Simulation summary

- nickel (Ni) [Fm-3m]: DFT-PBE elastic constant C12 156.2 GPa, elastic constant C44 127.4 GPa, max. atomic spin moment ms 0.650 μB [experiment: C12 = 147 GPa (single crystal, bulk value, ultrasonic), C44 = 125 GPa (cubic, single crystal, 298 K), ordered moment = 0.6 μB (for Ni, reduced to saturation at 0 K)]